## AlAs3Te6 [Cm]
HSEsol results
calculated E$_{gap}$: 0.69 eV

## Al2 Mg1 N4 Si1 [Cmc2$_{1}$, No. 36]
DD-r2SCANH results
calculated E$_{gap}$: 6.27 eV

## SiB2C4SOClF27 [P1]
HSE06 results
calculated E$_{gap}$: 6.19 eV

## Zn2Si7P2S [P-4m2]
HSE06 results
calculated E$_{gap}$: 0.82 eV

## Cs5 P3 Sn1 [P2$_{1}$/c, No. 14]
DD-r2SCANH with spin-orbit coupling results
calculated E$_{gap}$: 1.87 eV

## Li3 Mg1 S8 [R$\bar{3}$, No. 148]
r²SCAN results
calculated E$_{gap}$: 0.00 eV

## Cd1 Sb2 [Pna2$_{1}$, No. 33]
HSE06 results
calculated E$_{gap}$: 1.22 eV

## Al4 As1 Sb3 [P$\bar{4}$3m, No. 215]
r2SCAN+rVV10 results
calculated E$_{gap}$: 1.14 eV

## Cl2 Cs1 F1 [Pnma, No. 62]
HSE06 results
calculated E$_{gap}$: 4.50 eV

## Na1 S1 Tl1 [Pnma, No. 62]
G0W0 with spin-orbit coupling results
calculated E$_{gap}$: 1.50 eV

## K3AlO3 [C2/m]
HSE06 results
calculated E$_{gap}$: 4.60 eV

## InN [P3m1]
r²SCAN results
calculated E$_{gap}$: 0.00 eV
experiment: InN (P63mc): band gap = 0.7 eV (300 K, direct)

## Ag1 Al1 Au1 Ga1 Te4 [I$\bar{4}$, No. 82]
HSE06 results
calculated E$_{gap}$: 1.19 eV

## ZnS [P63/mmc]
HSE06 results
calculated E$_{gap}$: 2.56 eV
experiment: ZnS (β, zincblende, F-43m): band gap = 3.84 eV

## Hg1 Pt4 Zn3 [Pmmm, No. 47]
r²SCAN results
calculated E$_{gap}$: 0.00 eV

## Al2 Cu2 Se1 Te3 [C2, No. 5]
HSE06 results
calculated E$_{gap}$: 2.05 eV

## La2ScGa5O12 [C2]
HSE06 results
calculated E$_{gap}$: 5.09 eV

## Cu4 O8 Pt3 [R$\bar{3}$m, No. 166]
r2SCAN+U results
calculated E$_{gap}$: 0.51 eV

## CH2O2F2·HF [P-1]
HSE06 results
calculated E$_{gap}$: 9.63 eV

## Cd1 Hg2 S1 Se2 [Cmc2$_{1}$, No. 36]
HSE06 results
calculated E$_{gap}$: 0.62 eV

## Cd3ZnSe4 [P-43m]
HSE06 results
calculated E$_{gap}$: 1.65 eV

## Cd3 Cs4 Te7 [Cm, No. 8]
HSE06 results
calculated E$_{gap}$: 0.99 eV

## AcSiBO5 [Pc], no spin
HSE06 results
calculated E$_{gap}$: 6.65 eV

## Cs2 Cu1 Se4 Ta1 [Fddd, No. 70]
r²SCAN results
calculated E$_{gap}$: 2.21 eV

## Cd1 Hg1 S4 Sn1 [Imma, No. 74]
HSE06 results
calculated E$_{gap}$: 0.74 eV

## S2 Si1 [I2$_{1}$3, No. 199]
an optimally tuned hybrid results
calculated E$_{gap}$: 5.28 eV

## B1 Cu1 S2 [Pca2$_{1}$, No. 29]
HSE06 results
calculated E$_{gap}$: 3.10 eV
experiment: B1 Cu1 S2 (I-42d): optical gap = 3.61 eV (at an unstated temperature, by diffuse reflectance, on a powder)

## Al3 Ba2 Ga3 O12 Sr2 Te1 [P23, No. 195]
HSE06 results
calculated E$_{gap}$: 3.39 eV

## Ca1 Dy2 N6 Ta2 W1 [C222$_{1}$, No. 20]
r²SCAN results
remark: 4f levels left out
calculated E$_{gap}$: 0.30 eV

## Ba2Nb3O9 [P-3m1]
r²SCAN results
calculated E$_{gap}$: 0.00 eV

## I3 O1 Ta1 [P2$_{1}$/m, No. 11]
HSE06 results
calculated E$_{gap}$: 2.26 eV

## LaBiO4 [C2/c]
HSE06 results
calculated E$_{gap}$: 2.45 eV